Simulation summary

HISS run on hexagonal Ca-Y compound CaY3 [P-6m2], Zr incorporated on the Y sublattice (Zr_Y) (next to 12 Y), sublattice concentration 1/27 finished: electronic density of states near the Fermi level (within about 0.4 eV) = 1.216 states/eV per atom
PBEsol run on orthorhombic Sc-Ta-Co-Bi compound ScTaCo2Bi2 [Pmn2_1] finished: bulk elastic modulus = 131 GPa
HSE12s run on Ba2CdB2O6, thin (100)-oriented layer, thickness of about 8 Å, with substitution of the outermost Ba by Pb finished: EA = 2.49 eV
LDA run on Ba-Rh-Cu compound BaRhCu2, thin (11-20)-oriented layer, ≈8-Å-thick layer with the outermost Cu substituted by Pd, indices in the ordered crystal's lattice basis finished: electronic density of states near the Fermi level (within about 0.2 eV) = 0.864 states/eV per atom
PBEsol run on TlSe-type In0.5Ga0.5Te, Co incorporated on the In sublattice (Co_In), sublattice concentration 1/8 (remark: doubtful: the run may have ended in a false, metastable or unconverged electronic or spin state) finished: calculated energy gap between occupied and unoccupied states = 0.000 eV
PET-MAD-S 1.6 (machine-learned potential) run on monoclinic cesium copper silver arsenide Cs4CuAgAs2 [C2/m] finished: V/N = 36.1 Å3/atom
PET-OMat-S (machine-learned potential) run on orthorhombic Ca-Ti-In-Ga compound CaTi2In2Ga2 [Imm2] finished: bulk elastic modulus = 68 GPa
GW (G0W0@HSE06) run on rutile-type SiO2 finished: calculated band gap = 9.09 eV; vs observed: optical gap = 8.75 eV (single crystal, 290 K, optical absorption threshold)
HSE06 run on rhombohedral gold bismuth antimonide AuBi2Sb (11-20) surface [R-3m], 10.7 Å thick layer finished: calculated band gap = 0.00 eV
r²SCAN run on trigonal calcium magnesium oxide Ca2MgO3 [P-3m1] finished: me* = 0.69 m0
BEEF-vdW run on tetragonal Ti-Mo-Ga compound Ti2MoGa2 (100) surface [P4/mbm], 13.5 Å thick layer (remark: doubtful: it includes the strain energy of another functional's geometry) finished: surface energy γ = 2.12 J m⁻²
LDA run on tetragonal La-Rh-Sn compound LaRhSn3 [I4mm] finished: electronic density of states near the Fermi level (within about 0.4 eV) = 0.390 states/eV per atom